evGW0 run on β-TeO₃ finished: theoretical Eg = 3.70 eV; vs measured: band gap = 3.25 eV (VF3-type rhombohedral (phase I, beta-TeO3), powder)
r2SCAN run on FeCo4 [I4/m] finished: elongation of the Wulff polyhedron = 1.01, Wulff shape flatness = 1, ⟨γ⟩_Wulff = 2.60 J/m2, formation energy of a 5 nm nanoparticle = 0.148 eV/atom, sphericity of the Wulff shape = 0.95